Calculated properties

According to DFT (PBEsol), Hg3Zn3SSe5 (P3m1) (remark: doubtful) has a cell parameter along the c axis of 20.57 angstrom. At the DFT (PBEsol) level, AlCuNi (P3m1) (under biaxial strain of +1.2% in the (10-10) plane) shows a cell parameter along the c axis of 6.031 angstrom, a mass density of 6.764 g/cc, a mean NN distance of 2.471 angstrom, a shortest Cu–X distance (X in the first shell) of 2.528 angstrom, a distance from Cu to its farthest first-shell neighbor of 2.680 angstrom and a strain perpendicular to the (10-10) plane of -1.152 %. At the DFT (PBE) level, KCuMoN2 (P-4m2) (-0.5% uniaxial strain along [100]) shows a cell parameter along the c axis of 6.265 angstrom, a mass density of 4.497 g/cc, a mean NN distance of 2.208 angstrom, a shortest Cu–X distance (X in the first shell) of 2.046 angstrom, a distance from Cu to its farthest first-shell neighbor of 2.054 angstrom and a mean transverse normal strain of 0.149 %. At the DFT (PBE) level, Zn2SeTe (P3m1) (under biaxial strain of -2% in the (10-10) plane) shows a cell parameter along the c axis of 6.777 angstrom, a mass density of 5.405 g/cc, a mean NN distance of 2.511 angstrom, a shortest Te–X distance (X in the first shell) of 2.606 angstrom, a distance from Te to its farthest first-shell neighbor of 2.643 angstrom and a strain perpendicular to the (10-10) plane of 1.580 %. At the DFT (PBE) level, Ti2CaBaO6 (P4mm) (remark: doubtful) shows a cell parameter along the c axis of 4.243 angstrom. At the DFT (PBE) level, ZrPbO2Se (P4mm) (under biaxial strain of -2% in the (100) plane) shows a cell parameter along the c axis of 6.036 angstrom, a mass density of 6.948 g/cc, a mean NN distance of 2.289 angstrom, a shortest Se–X distance (X in the first shell) of 2.590 angstrom, a distance from Se to its farthest first-shell neighbor of 2.590 angstrom and a strain perpendicular to the (100) plane of 1.611 %. At the DFT (PBEsol) level, Zn2Na2CSe (P4mm) (uniaxially strained by -1.2% along [001]) (remark: doubtful) shows a cell parameter along the c axis of 6.964 angstrom, a shortest Na–X distance (X in the first shell) of 2.821 angstrom and a distance from Na to its farthest first-shell neighbor of 3.025 angstrom. According to rev-vdW-DF2, SnCdO2 (P4mm) (remark: doubtful) has a cell parameter along the c axis of 4.410 angstrom. At the DFT (PBE) level, AgBiCrMoO8 (I-4) (-1% biaxial strain in the (110) plane) shows a cell parameter along the c axis of 11.70 angstrom, a mass density of 6.118 g/cc, a mean NN distance of 1.842 angstrom, a shortest Ag–X distance (X in the first shell) of 2.511 angstrom, a distance from Ag to its farthest first-shell neighbor of 2.626 angstrom and a strain perpendicular to the (110) plane of 1.548 %. According to r2SCAN+D3(BJ), LiOH (P4/nmm) (remark: doubtful: two programs disagree under rev-vdW-DF2) has a cell parameter along the c axis of 4.066 angstrom. As measured, it has a = 3.55, c = 4.33 Å (PH4I type (B10)). According to DFT (LDA), NbNaO3 (Pna2_1) (under biaxial strain of +1.5% in the (001) plane) (remark: doubtful) has a cell parameter along the c axis of 7.666 angstrom, a mean NN distance of 1.969 angstrom, a shortest Nb–X distance (X in the first shell) of 1.866 angstrom, a distance from Nb to its farthest first-shell neighbor of 2.079 angstrom and a strain perpendicular to the (001) plane of -1.257 %. According to DFT (PBE), Ti2HfPb3O9 (P-3m1) (under biaxial strain of -3% in the (10-10) plane) has a cell parameter along the c axis of 6.857 angstrom, a mass density of 9.025 g/cc, a mean NN distance of 2.109 angstrom, a shortest Hf–X distance (X in the first shell) of 2.062 angstrom, a distance from Hf to its farthest first-shell neighbor of 2.075 angstrom and a strain perpendicular to the (10-10) plane of 2.207 %. According to DFT (PBEsol), NbTa3HfC5 (I4mm) (under biaxial strain of -1.5% in the (100) plane) has a cell parameter along the c axis of 22.01 angstrom, a mass density of 13.25 g/cc, a mean NN distance of 2.190 angstrom, a shortest Ta–X distance (X in the first shell) of 2.170 angstrom, a distance from Ta to its farthest first-shell neighbor of 2.232 angstrom and a strain perpendicular to the (100) plane of 0.942 %. At the DFT (PBE) level, PbZnAg2S4 (I-42m) (under biaxial strain of +2.4% in the (100) plane) shows a cell parameter along the c axis of 12.30 angstrom, a mass density of 5.197 g/cc, a mean NN distance of 2.455 angstrom, a shortest S–X distance (X in the first shell) of 2.385 angstrom, a distance from S to its farthest first-shell neighbor of 2.610 angstrom and a strain perpendicular to the (100) plane of -3.561 %. At the rev-vdW-DF2 level, MoNbS3Se (P3m1) (under biaxial strain of +1.2% in the (10-10) plane) shows a cell parameter along the c axis of 12.48 angstrom, a mass density of 5.162 g/cc, a mean NN distance of 2.462 angstrom, a shortest Se–X distance (X in the first shell) of 2.540 angstrom, a distance from Se to its farthest first-shell neighbor of 2.551 angstrom and a strain perpendicular to the (10-10) plane of -0.432 %. According to DFT (PBEsol), Ni4LuP2 (P4_2/mnm) (under biaxial strain of +1.5% in the (100) plane) has a cell parameter along the c axis of 3.598 angstrom, a mass density of 9.044 g/cc, a mean NN distance of 2.331 angstrom, a shortest Lu–X distance (X in the first shell) of 2.744 angstrom, a distance from Lu to its farthest first-shell neighbor of 3.135 angstrom and a strain perpendicular to the (100) plane of -1.548 %. Experiment gives unstrained Ni4LuP2 (P42/mnm) a = 7.047, c = 3.583 Å (powder X-ray diffraction). At the DFT (PBE) level, Fe2Mn (P-3m1) (under biaxial strain of +1.5% in the (10-10) plane) shows a cell parameter along the c axis of 2.467 angstrom, a mass density of 8.018 g/cc, a mean NN distance of 2.443 angstrom, a shortest Mn–X distance (X in the first shell) of 2.444 angstrom, a distance from Mn to its farthest first-shell neighbor of 2.473 angstrom and a strain perpendicular to the (10-10) plane of -1.149 %. According to rev-vdW-DF2, h-BN (uniaxially strained by +3% along [11-20]) has a cell parameter along the c axis of 6.561 angstrom, a mass density of 2.249 g/cc, a mean NN distance of 1.450 angstrom, a shortest N–X distance (X in the first shell) of 1.450 angstrom, a distance from N to its farthest first-shell neighbor of 1.475 angstrom and a mean transverse normal strain of -0.206 %. As measured, unstrained BN (hexagonal, P63/mmc) has a density of 2.2 g/cm³. As measured, unstrained BN (hexagonal, graphite-like, P63/mmc) has a = 2.504, c = 6.674 Å. At the DFT (PBEsol) level, NbLi4O4 (I4/m) (uniaxially strained by -3% along [100]) shows a cell parameter along the c axis of 3.294 angstrom, a mass density of 3.257 g/cc, a mean NN distance of 1.916 angstrom, a shortest Nb–X distance (X in the first shell) of 1.931 angstrom, a distance from Nb to its farthest first-shell neighbor of 1.935 angstrom and a mean transverse normal strain of 1.087 %. According to DFT (r2SCAN), La5AgPb3 (P63/mcm) (+0.8% biaxial strain in the (10-10) plane) has a cell parameter along the c axis of 7.060 angstrom, a mass density of 7.981 g/cc, a mean NN distance of 3.306 angstrom, a shortest La–X distance (X in the first shell) of 3.180 angstrom, a distance from La to its farthest first-shell neighbor of 3.695 angstrom and a strain perpendicular to the (10-10) plane of -0.670 %. In experiments on unstrained La5AgPb3 (P63/mcm), a = 9.773, c = 6.89 Å (powder X-ray diffraction). According to DFT (PBEsol), Al5P2As3 (I-4m2) (uniaxially strained by -1% along [100]) has a cell parameter along the c axis of 28.10 angstrom, a mass density of 3.213 g/cc, a mean NN distance of 2.406 angstrom, a shortest P–X distance (X in the first shell) of 2.381 angstrom, a distance from P to its farthest first-shell neighbor of 2.389 angstrom and a mean transverse normal strain of 0.260 %. At the DFT (PBE) level, Li6NBr3 (I4/m) (-3% uniaxial strain along [100]) shows a cell parameter along the c axis of 9.005 angstrom, a mass density of 2.772 g/cc, a mean NN distance of 2.147 angstrom, a shortest Li–X distance (X in the first shell) of 1.910 angstrom, a distance from Li to its farthest first-shell neighbor of 1.924 angstrom and a mean transverse normal strain of 0.652 %. According to DFT (LDA), Bi2SnPb (R3m) (external pressure of 4 GPa) (remark: doubtful) has a cell parameter along the c axis of 23.50 angstrom. At the DFT (PBE) level, TaSiC2 (P63mc) (remark: doubtful) shows a cell parameter along the c axis of 11.07 angstrom.